| formula | space group | system | method | result | expt. |
|---|---|---|---|---|---|
| Ni4AgPdSn8 | C2/m | -3% (001) biaxial strain | DFT (LDA) | density of states within about 0.4 eV of the Fermi level 0.363 states/eV per atom | - |
| TiVO4 | I4_1md | - | DFT-PBEsol | density of states within about 0.4 eV of the Fermi level 0.337 states/eV per atom; spin polarisation near the Fermi level 80.18 %; largest spin moment on one atom 0.944 μB | - |
| C14H12N2Te4 | P-1 | at 2 GPa | rVV10 | density of states within about 0.4 eV of the Fermi level 0.099 states/eV per atom | - |
| NbCu2CoAl2 | Pmma | - | DFT-r2SCAN | density of states within about 0.4 eV of the Fermi level 0.533 states/eV per atom | - |
| ZrNb2Si2C5 | P3m1 | P3m1-type order, 30% pairs of dissimilar atoms | DFT-r2SCAN | density of states within about 0.4 eV of the Fermi level 0.275 states/eV per atom; energy relative to the P3m1 order with 20% unlike pairs 19.80 meV/atom | - |
| Fe3Se4 | P63/m | - | DFT-PBEsol | density of states within about 0.4 eV of the Fermi level 0.947 states/eV per atom; spin polarisation near the Fermi level -34.57 %; largest spin moment on one atom 1.623 μB | Fe3Se4 (monoclinic Cr3S4 type, C2/m): ordered moment 2.27 μB (powder, for Fe, 4.2 K, neutron diffraction) |
| Lu6O3N2 | C2/m | - | DFT-PBEsol | density of states within about 0.4 eV of the Fermi level 0.319 states/eV per atom; shear modulus (Hill average) 96.10 GPa; Young's modulus (Hill average) 238.6 GPa; Poisson's ratio (Hill average) 0.241; longitudinal speed of sound in a polycrystal 4.812 km/s; transverse speed of sound in a polycrystal 2.810 km/s | - |
| TaCoS2 | P21/c | at 6 GPa | r²SCAN+D3(BJ) | density of states within about 0.4 eV of the Fermi level 0.462 states/eV per atom; spin polarisation near the Fermi level -44.65 %; largest spin moment on one atom 1.011 μB | - |
| SrCaPd2CuGe3 | P1 | +2% [001] uniaxial strain, lateral dimensions fixed | DFT-r2SCAN | density of states within about 0.4 eV of the Fermi level 0.529 states/eV per atom; energy relative to the unstrained cell 2.987 meV/atom; uniaxial stress, positive in tension 2.355 GPa | - |
| MgY2Zn2Cd2 | P-1 | P-1 order with 29% unlike pairs | DFT-HSE06 | density of states within about 0.4 eV of the Fermi level 0.482 states/eV per atom | - |
| NiCo3Si8 | Cmmm | -2.4% (001) biaxial strain | DFT-r2SCAN | density of states within about 0.4 eV of the Fermi level 0.252 states/eV per atom; energy relative to the unstrained cell 16.67 meV/atom; mean in-plane stress, positive in tension -9.384 GPa | - |
| Ca2LuAu7P3 | I-4m2 | - | BLYP | density of states within about 0.4 eV of the Fermi level 0.380 states/eV per atom | - |